At the DFT-PBEsol level, monoclinic Ga3AlN4 in Pm shows a unit cell dimension a of 5.145 Å, a length of lattice vector b of 3.166 Å and a cell length c of 5.481 Å.

According to DFT-PBE, trigonal HfZr2N3 in P-3m1 has a unit cell dimension a of 3.233 Å and a cell length c of 7.941 Å.

According to DFT-PBEsol, a sheet of In3GaSe4 has a unit cell dimension a of 3.920 Å, a length of lattice vector b of 6.805 Å, an average distance from each atom to its closest neighbor of 2.569 Å, an out-of-plane distance between the outermost atoms of 5.329 Å and a mean nearest-neighbour (NN) distance of selenium for a coordination number of 3 of 2.596 Å.

At the DFT-PBE level, LuScSi2O7 in C2 shows a unit cell dimension a of 6.685 Å, a length of lattice vector b of 8.732 Å and a cell length c of 4.740 Å.

At the r2SCAN+D3(BJ) level, rhombohedral In3Te4 in R-3m shows a unit cell dimension a of 4.283 Å and a cell length c of 40.87 Å. Experimentally, In3Te4 (R-3m) has a = 4.27, c = 40.9 Å (hR7).

At the DFT-PBE level, GdScO3 in Pnma shows a unit cell dimension a of 5.774 Å, a length of lattice vector b of 8.015 Å, a cell length c of 5.510 Å, a density of 6.517 g/cm³, an average distance from each atom to its closest neighbor of 2.139 Å and a mean nearest-neighbour (NN) distance of scandium for a coordination number of 6 of 2.118 Å. When it is measured, a = 5.745, b = 7.929, c = 5.481 Å (diffraction, on the paper's own axes) and the density is 6.638 g/cm³ (perovskite, from unit-cell volume).

At the DFT-r2SCAN level, Pb substituting for Y in Y2O2Te in I4/mmm (10% Pb) shows a unit cell dimension a of 3.939 Å, a cell length c of 12.71 Å, a doped-site bond distance d_avg, averaged over the 4 nearest neighbours of 2.425 Å and a volume change per atom of 2.759 %.

At the DFT-r2SCAN level, monoclinic ZrTi4N5 in C2/m shows a unit cell dimension a of 10.12 Å, a length of lattice vector b of 3.047 Å and a cell length c of 7.480 Å.

At the DFT-PBEsol level, a sulfur atom occupying a phosphorus lattice site (next to 4 Ga) in monoclinic AlGa3N2P2 in Pm (1 in 8) shows a unit cell dimension a of 5.628 Å, a length of lattice vector b of 3.449 Å, a cell length c of 6.200 Å, a doped-site bond distance d_avg, averaged over the 4 nearest neighbours of 2.362 Å and a volume change per atom of 0.109 %.

According to rev-vdW-DF2, Cl substituting for Se in NbWS2Se2 in P-6m2 (25% Cl) has a unit cell dimension a of 3.269 Å, a cell length c of 12.67 Å, a doped-site bond distance d_avg, averaged over the 3 nearest neighbours of 2.523 Å and a volume change per atom of -1.662 %.

According to DFT-PBEsol, monoclinic Ga2AlPAs2 in Cm (under -1% of biaxial strain in the (001) plane (on the ordered crystal's own axes)) has a unit cell dimension a of 12.98 Å, a length of lattice vector b of 3.916 Å and a cell length c of 5.629 Å.

At the DFT-PBEsol level, WC-type NbN shows a unit cell dimension a of 2.934 Å, a cell length c of 2.856 Å, a density of 8.339 g/cm³, an average distance from each atom to its closest neighbor of 2.215 Å and a shortest nearest-neighbor distance of 2.215 Å. As measured, it has a = 2.95, c = 2.772 Å (WC type, N-deficient, NbN0.80-NbN0.90). As measured, NbN (B1 (NaCl), Fm-3m) has a density of 8.43 g/cm³.

At the DFT-PBE level, trigonal CdZn2O3 in P3m1 shows a unit cell dimension a of 3.368 Å, a cell length c of 8.443 Å, a density of 5.830 g/cm³, an average distance from each atom to its closest neighbor of 2.024 Å and a shortest nearest-neighbor distance of 1.968 Å.

At the DFT-r2SCAN level, a germanium atom occupying an aluminum lattice site in trigonal In2Ga3AlAs6 in P3m1 (1 in 4) shows a unit cell dimension a of 4.113 Å, a cell length c of 20.30 Å, a doped-site bond distance d_avg, averaged over the 4 nearest neighbours of 2.536 Å and a volume change per atom of 0.568 %.

At the DFT-PBEsol level, monoclinic CoNiSi2 in P21 shows a unit cell dimension a of 4.413 Å, a length of lattice vector b of 4.421 Å, a cell length c of 4.423 Å, a density of 6.689 g/cm³, an average distance from each atom to its closest neighbor of 2.318 Å and an angle between the a and c axes of the conventional cell of 90.24 °.

At the PBE+D3(BJ) level, monoclinic SbAs7 in Pm shows a unit cell dimension a of 6.666 Å, a length of lattice vector b of 3.859 Å and a cell length c of 7.201 Å.

According to DFT-PBE, monoclinic Sr2MgB2O6 in C2/m has a unit cell dimension a of 9.127 Å, a length of lattice vector b of 5.190 Å, a cell length c of 6.196 Å and an angle between the a and c axes of the conventional cell of 118.8 °. Experimentally, it has a = 9.046, b = 5.158, c = 6.103 Å (single crystal, 113 K, single-crystal X-ray diffraction, on the paper's own axes).

According to DFT-PBEsol, a silicon atom occupying a gallium lattice site (site 1 of 3) in trigonal Ga3AlN3P in P3m1 (16.7% Si) has a unit cell dimension a of 3.313 Å, a cell length c of 11.00 Å, a doped-site bond distance d_avg, averaged over the 3 nearest neighbours of 1.978 Å and a volume change per atom of -0.975 %.

At the PBE+D3(BJ) level, Sb substituting for Te in InGa3TeSe3 in P3m1 (1 in 4) shows a unit cell dimension a of 3.866 Å, a cell length c of 16.54 Å, a doped-site bond distance d_avg, averaged over the 3 nearest neighbours of 2.827 Å and a volume change per atom of -0.979 %.

At the DFT-PBEsol level, a silicon atom occupying a phosphorus lattice site in trigonal In3PAs2 in P3m1 (1 in 4) shows a unit cell dimension a of 4.256 Å, a cell length c of 10.46 Å, a doped-site bond distance d_avg, averaged over the 4 nearest neighbours of 2.567 Å and a volume change per atom of 0.267 %.

At the DFT-PBE level, Si substituting for In in InAlN2 in P3m1 (under +1.5% of biaxial strain in the (0001) plane (on the ordered crystal's own axes), 1 in 9) shows a unit cell dimension a of 3.386 Å, a cell length c of 5.372 Å, a doped-site bond distance d_avg, averaged over the 4 nearest neighbours of 1.803 Å and a volume change per atom of -1.497 %.

According to DFT-PBEsol, a cadmium atom occupying an indium lattice site (11-fold site) in orthorhombic Ag3In4 in Amm2 (25% Cd) (remark: doubtful) has a unit cell dimension a of 3.336 Å, a length of lattice vector b of 4.609 Å and a cell length c of 18.70 Å.

According to DFT-PBE, rhombohedral CoNiSi2As2 in R3m has a unit cell dimension a of 4.082 Å and a cell length c of 18.54 Å.

At the DFT-PBEsol level, trigonal Ge3N4 in P31c shows a unit cell dimension a of 8.230 Å and a cell length c of 5.951 Å. Experimentally, Ge3N4 (P31c) has a = 8.196, c = 5.93 Å (α).

At the DFT-r2SCAN level, cubic Co3NiSi8 in Pm-3m shows a unit cell dimension a of 5.322 Å.

According to DFT-PBE, a (001) film of In (about 12 Å thick) has a unit cell dimension a of 3.386 Å, an average distance from each atom to its closest neighbor of 3.375 Å and an out-of-plane distance between the outermost atoms of 9.552 Å.

According to DFT-PBE, La2RuMnSi2 in P-4m2 has a unit cell dimension a of 4.132 Å, a cell length c of 7.460 Å, a density of 6.388 g/cm³, an average distance from each atom to its closest neighbor of 2.670 Å and a mean nearest-neighbour (NN) distance of manganese for a coordination number of 4 of 2.448 Å.

At the DFT-PBE level, a strontium atom occupying a barium lattice site in cubic BaSnO3 (1 in 8) shows a unit cell dimension a of 4.173 Å, a doped-site bond distance d_avg, averaged over the 12 nearest neighbours of 2.916 Å and a volume change per atom of -0.646 %.

According to DFT-PBE, C15b Laves phase MgCu4Sn has a unit cell dimension a of 7.087 Å. Measurements on MgCu4Sn (F-43m) find a = 7.044 Å (cubic, ordered Cu2Mg (C15) type, X-ray diffraction).

According to DFT-PBEsol, monoclinic Si2GeN4 in P21/m has a unit cell dimension a of 7.742 Å, a length of lattice vector b of 2.965 Å, a cell length c of 7.772 Å, a density of 3.959 g/cm³, an average distance from each atom to its closest neighbor of 1.749 Å and an angle between the a and c axes of the conventional cell of 119.6 °.

At the DFT-PBE level, monoclinic Co2SbAsS2 in P21 shows a unit cell dimension a of 5.724 Å, a length of lattice vector b of 5.728 Å, a cell length c of 5.735 Å, a density of 6.689 g/cm³, an average distance from each atom to its closest neighbor of 2.338 Å and an angle between the a and c axes of the conventional cell of 90.85 °.

According to DFT-PBE, a cadmium atom occupying an indium lattice site (next to 2 Ag and 4 Ni) in orthorhombic Ni5AgIn6 in Pmmm (8.33% Cd) has a unit cell dimension a of 4.423 Å, a length of lattice vector b of 5.465 Å, a cell length c of 9.213 Å, a doped-site bond distance d_avg, averaged over the 6 nearest neighbours of 2.733 Å and a volume change per atom of 0.057 %.